Q: What does PBE0 give for Ge3Si5 [Pmm2] (+3% biaxial strain in the (001) plane, other dimensions held) (remark: doubtful: the step to a band edge, which was taken from another method's bands, may not hold here)?
A: The theoretical E_g (direct) is 1.606 eV.

Task: estimate the GLLB-SC result for matlockite (PbFCl) (at 6 gigapascals).
Answer: theoretical E_g (direct) 5.761 eV
As measured, PbFCl (P4/nmm) at ambient pressure has an optical gap of 4.59 eV (single crystal, transmission edge).

Task: estimate the r2SCAN+D3(BJ) result for zinc-blende gallium phosphide [F-43m, cubic].
Answer: theoretical E_g (direct) 2.395 eV
When GaP (F-43m) is measured, the smallest direct gap is 2.89 eV.

Task: estimate the HSE06@PBE result for GeSi3O8 [C2] (-0.8% uniaxial strain along [010]).
Answer: theoretical E_g (direct) 6.840 eV

Task: estimate the PBE+U result for H2CdSnO4 [P2/m, monoclinic] (cell parameters taken from H2CdGeO4).
Answer: theoretical E_g (direct) 1.763 eV

Q: What does HSE06@PBE give for CaCd2P2 [P-3m1, trigonal] (uniaxial strain ∥ [11-20]: +1.6%, transverse dimensions constant)?
A: The theoretical E_g (direct) is 1.589 eV.
When unstrained CaCd2P2 (P-3m1) is measured, the band gap is 1.58 eV (powder, photoluminescence).

Q: What does B3LYP give for HfTiSi2O8 [Immm, orthorhombic]?
A: The theoretical E_g (direct) is 3.281 eV.

Q: What does hybrid DFT (HSE06) give for zinc-blende indium arsenide [F-43m, cubic] (-3% (001) biaxial strain)?
A: The theoretical E_g (direct) is 0.475 eV.
Experiment gives unstrained InAs (zincblende, F-43m) a band gap of 0.35 eV (298 K, direct).